Ni2V2O7 (nickel vanadium oxide) in #14 by r²SCAN+U (remark: the magnetic order is undecided) -> max. atomic moment 1.69 μB, Js 0.00 T, energy gain of the FM state over the most stable alternative spin configuration -3 meV per magnetic atom
MnIrO4 (manganese iridium oxide) in #109 by DFT-r2SCAN -> max. atomic moment 2.43 μB, Js 0.00 T, energy gain of the FM state over the most stable alternative spin configuration -30 meV per magnetic atom
Ti5FeSb2 in I4/mcm by DFT-r2SCAN (remark: the magnetic order is undecided) -> max. atomic moment 2.29 μB, Js 0.21 T, absolute value of the spin polarization at EF 17 %, energy gain of the FM state over the most stable alternative spin configuration 2 meV per magnetic atom
NaNi(SO4)F in C2/c by r²SCAN+U -> max. atomic moment 1.72 μB, Js 0.00 T, energy gain of the FM state over the most stable alternative spin configuration -10 meV per magnetic atom
Co(NO3)2·2H2O in P21/c by r²SCAN+U+rVV10 -> max. atomic moment 2.62 μB, Js 0.00 T, energy gain of the FM state over the most stable alternative spin configuration -7 meV per magnetic atom
intermetallic Fe6Co in #166 by DFT-r2SCAN -> max. atomic moment 2.88 μB, Js 2.53 T, absolute value of the spin polarization at EF 60 %, energy gain of the FM state over the most stable alternative spin configuration 160 meV per magnetic atom
NdPa2O6 (neodymium protactinium oxide) in #164 by DFT-HSE06 (remark: 4f moments left out; the magnetic order is undecided) -> max. atomic moment 0.71 μB, Js 0.09 T
Sc5Si2Te2 in #64 by DFT-r2SCAN -> max. atomic moment 0.39 μB, Js 0.12 T, absolute value of the spin polarization at EF 6 %
intermetallic Tm3Pt in #62 by DFT-r2SCAN (remark: 4f moments left out; the magnetic order is undecided) -> max. atomic moment 0.04 μB, Js 0.04 T, absolute value of the spin polarization at EF 16 %, energy gain of the FM state over the most stable alternative spin configuration 3 meV per magnetic atom
intermetallic Ba6NiAg2 in #14 by r²SCAN+rVV10 (remark: the magnetic order is undecided) -> max. atomic moment 0.03 μB, Js 0.02 T, absolute value of the spin polarization at EF 8 %
K5CoO2Se in #123 by r²SCAN+rVV10 -> max. atomic moment 1.68 μB, Js 0.00 T, energy gain of the FM state over the most stable alternative spin configuration -5 meV per magnetic atom
9R-BaRuO3 in #166 by DFT-r2SCAN (remark: the magnetic order is undecided) -> max. atomic moment 0.87 μB, Js 0.11 T, absolute value of the spin polarization at EF 93 %; vs experiment: BaRuO3 (3C cubic perovskite, Pm-3m): saturation moment per atom = 0.16 μB
intermetallic Co4Ru3 in #139 by DFT-r2SCAN (remark: the magnetic order is undecided) -> max. atomic moment 2.00 μB, Js 0.00 T, absolute value of the spin polarization at EF 0.00 %, energy gain of the FM state over the most stable alternative spin configuration -3 meV per magnetic atom
Co3Si in P63/mmc by DFT-r2SCAN -> max. atomic moment 1.43 μB, Js 1.09 T, absolute value of the spin polarization at EF 28 %, energy gain of the FM state over the most stable alternative spin configuration 15 meV per magnetic atom
Mn2ZnN in Cmcm by DFT-r2SCAN -> max. atomic moment 3.16 μB, Js 0.00 T, absolute value of the spin polarization at EF 0.00 %, energy gain of the FM state over the most stable alternative spin configuration -218 meV per magnetic atom
Gd3GaO6 (gadolinium gallium oxide) in #36 by DFT-r2SCAN (remark: the magnetic order is undecided) -> max. atomic moment 6.86 μB, Js 0.00 T, energy gain of the FM state over the most stable alternative spin configuration -4 meV per magnetic atom